When gamma′-gallium selenide is calculated with HSE06+D3, the E_f is -0.67 eV/atom. In the lab, GaSe (phase not stated) shows a formation enthalpy of -161.2 kJ/mol, or -0.8354 eV/atom.
When Hg2GeSe4 (space group I-4) is calculated with an optimally tuned hybrid (PBE-based), the tuned short-range Fock exchange fraction α is 26.1 % and the spread of the Wannier function used for tuning is 2.72 Å².
We ran r2SCAN on trigonal Li₃LaAs₂ (space group P-3m1) and found that its ρ_calc is 4.44 g/cc, its decomposition energy (negative if stable) is -19 meV/atom and its cohesive energy of the solid is 3.58 eV/atom.
We ran r2SCAN on orthorhombic LuCmO₃ (space group Pnma) and found that its maximum atomic magnetic moment μ_max is 6.34 μ_B, its magnetization is 0.00 T and its E(lowest non-FM order) − E(FM) is -9 meV per magnetic atom.
When orthorhombic HfCuSi (space group Pnma) is calculated with r2SCAN, the ρ_calc is 9.98 g/cc, the decomposition energy (negative if stable) is -37 meV/atom, the cohesive energy of the solid is 5.61 eV/atom and the D(E_F) is 0.39 per eV per atom.
When cubic K₃AlH₆ (potassium hexahydridoaluminate) (space group Fm-3m) is calculated with HSE06, the magnetic moment is 0.00 μ_B/atom.
We ran r²SCAN+rVV10 on hexagonal Ti₂CuN (space group P6₃/mmc) and found that its ρ_calc is 5.86 g/cc, its decomposition energy (negative if stable) is 113 meV/atom, its cohesive energy of the solid is 5.71 eV/atom and its D(E_F) is 0.42 per eV per atom.
We ran r2SCAN on hexagonal RbLiBeF₄ (space group P6₃) and found that its magnetic moment is 0.00 μ_B/atom.
We ran r2SCAN on triclinic Na₅B₃O₆(C₂O₄) (space group P-1) and found that its E_f is -1.98 eV/atom.
When BeB2O4 (space group R-3) is calculated with DD-r²SCANH, the computed band-gap energy is 11.61 eV.
When tetragonal FeIr (space group P4/mmm) is calculated with PBE, the magnetic moment is 0.00 μ_B/atom.
We ran r2SCAN on cubic CsTaCl₆ (cesium hexachlorotantalate) (space group F-43m) and found that its ρ_calc is 3.14 g/cc, its decomposition energy (negative if stable) is 12 meV/atom and its cohesive energy of the solid is 3.90 eV/atom.
We ran r2SCAN on ZrTi2Zn2 (space group I4/mmm) and found that its ρ_calc is 6.23 g/cc, its decomposition energy (negative if stable) is 5 meV/atom, its cohesive energy of the solid is 3.83 eV/atom and its D(E_F) is 0.69 per eV per atom.
We ran r2SCAN on tetragonal LaBC₅ (space group I4₁md) and found that its E_f is -0.13 eV/atom.
We ran r2SCAN on tetragonal Ba₂Cu₂MnO₂Se₂ (space group I4/mmm) and found that its ρ_calc is 6.37 g/cc, its decomposition energy (negative if stable) is 115 meV/atom and its cohesive energy of the solid is 4.53 eV/atom.
We ran r²SCAN+U on Na3Fe4O8 (space group P-4) and found that its ρ_calc is 3.42 g/cc and its decomposition energy (negative if stable) is 88 meV/atom.
When AgGaTe2 (space group I-42d) is calculated with r2SCAN, the ρ_calc is 5.85 g/cc, the decomposition energy (negative if stable) is -40 meV/atom and the cohesive energy of the solid is 2.90 eV/atom. As measured, it has a density of 6.05 g/cm³ (chalcopyrite, X-ray) and a cohesive energy of 2.81 eV per atom (mass spectrometry).
When Mg2BeSe3 (space group Cmc21) is calculated with r2SCAN, the r2SCAN electronic dielectric constant is 4.69.
When rhombohedral CaNi₃ (space group R-3m) is calculated with PBEsol, the E_f is -0.15 eV/atom.
We ran r²SCAN+D4 on monoclinic PI₄Cl₃ (space group Cm) and found that its magnetic moment is 0.00 μ_B/atom.
We ran r²SCAN+rVV10 on orthorhombic NaWOF₂ (space group Pna2₁) and found that its magnetic moment is 0.00 μ_B/atom.
When LiMnO(AsO4) (space group P-1) is calculated with r²SCAN+U+rVV10, the ρ_calc is 4.41 g/cc and the decomposition energy (negative if stable) is 40 meV/atom.
We ran PBE on hexagonal SrTeO₃ (strontium tellurite) (space group P6₃mc) and found that its mean atomic volume is 22.8 Å3/atom. Measurements on SrTeO3 (C2) find a volume of 17.89 Å³/atom (295 K, diffraction).
We ran PBE on tetragonal Mg₅AsN₂I (space group P4/mmm) and found that its E_f is -0.64 eV/atom.
When Cs2Hg5Cl12 (space group C2/m) is calculated with HSE06, the computed smallest direct gap is 3.76 eV.
We ran r2SCAN on Cs3Au3P2 (space group R-3m) and found that its mean atomic volume is 32.7 Å3/atom.
We ran r²SCAN+rVV10 on RbKMg2P2 (space group P4/nmm) and found that its magnetic moment is 0.00 μ_B/atom.
We ran r²SCAN+U on FeRhO3 (space group R-3) and found that its E_f is -1.30 eV/atom.
When K2MnCr2Te5 (space group P3m1) is calculated with r²SCAN+rVV10, the E_f is -0.74 eV/atom.
We ran HSE06+D3 on tetragonal Lu₂Bi₂O₅Se (space group I-4m2) and found that its mean atomic volume is 15.9 Å3/atom.
We ran r2SCAN on rhombohedral Mg₃Fe₃O₈ (space group R-3m) and found that its magnetic moment is 0.43 μ_B/atom.
We ran RPBE on CaEr6Ir2Po2 (space group Imm2) (compare: mixture) (remark: 4f levels left out) and found that its volume V from the Hammer–Hansen–Nørskov functional (RPBE) is 28.70 Å3/atom and its energy of formation E_f at the RPBE level is -0.792 eV/atom.